First-principles data

r²SCAN+rVV10 predicts that OsOF3 in Cc has a calculated electronic band gap of 0.86 eV. r²SCAN+D4 predicts that S2O7I3Cl3 in P1 has a calculated electronic band gap of 2.22 eV. hybrid DFT (HSE06) gives the Na-Ag-Bi compound Na2AgBi in Cmcm a calculated electronic band gap of 0.81 eV. DFT (PBE) predicts that scandium manganese germanide (ScMnGe) in P-62m has a calculated electronic band gap of 0.00 eV. DD-r²SCANH with spin-orbit coupling predicts that SbB2O4F in P31 has a calculated electronic band gap of 6.94 eV. GW (G0W0@r²SCAN) gives PbFCl-type YOCl (start: r²SCAN) a calculated electronic band gap of 7.29 eV. DFT (r2SCAN) predicts that cesium magnesium mercury fluoride (Cs2MgHgF6) in Fm-3m has a calculated electronic band gap of 3.74 eV. DFT (r2SCAN) predicts that zinc beryllium sulfide (ZnBeS2) in F-43m has a calculated electronic band gap of 3.11 eV. hybrid DFT (HSE06) predicts that yttrium bismuth sulfide (Y3BiS6) in C2/m has a calculated electronic band gap of 2.51 eV. DFT (r2SCAN) gives C11b Cr2Al in I4/mmm (no spin) a calculated electronic band gap of 0.00 eV. PBE0 gives titanium vanadium fluoride (TiVF6) in Fm-3m a calculated electronic band gap of 2.54 eV. hybrid DFT (HSE06) gives CrSeO4 in Pm a calculated electronic band gap of 2.59 eV. hybrid DFT (HSE06) gives sodium aluminum antimonide (Na3Al3Sb4) in I-43d a calculated electronic band gap of 0.98 eV. DFT (PBE) predicts that silver tin selenide (Ag2Sn2Se3) in Cm has a calculated electronic band gap of 0.12 eV. hybrid DFT (HSE06) predicts that Pd2Se3S in P21 has a calculated electronic band gap of 0.70 eV. HSEsol predicts that potassium silver telluride (KAg3Te2) in C2/m has a calculated electronic band gap of 0.86 eV. hybrid DFT (HSE06) predicts that LiCuIn2Se4 in I-4 has a calculated electronic band gap of 1.53 eV. In the lab, LiCuIn2Se4 (alloy, I-42d) shows a band gap of 1.5 eV. r²SCAN+U gives CoSr2O3Cl in I4mm a calculated electronic band gap of 2.11 eV. hybrid DFT (HSE06) predicts that RbAuSi4As4 in P2/m has a calculated electronic band gap of 0.77 eV. r²SCAN+rVV10 predicts that MoVO4F3 in Cmc21 has a calculated electronic band gap of 2.29 eV. r²SCAN+D4 gives C2N4Cl4 in P-1 a calculated electronic band gap of 1.59 eV. hybrid DFT (HSE06) gives lutetium indium selenide (Lu3InSe6) in P21/m a calculated electronic band gap of 1.58 eV. DFT (r2SCAN) predicts that sodium lanthanum vanadium oxide (NaLaVO4) in P4/nmm has a calculated electronic band gap of 0.76 eV. hybrid DFT (HSE06) predicts that rubidium lanthanum hafnium oxide (RbLaHf2O6) in P4/mmm has a calculated electronic band gap of 4.95 eV.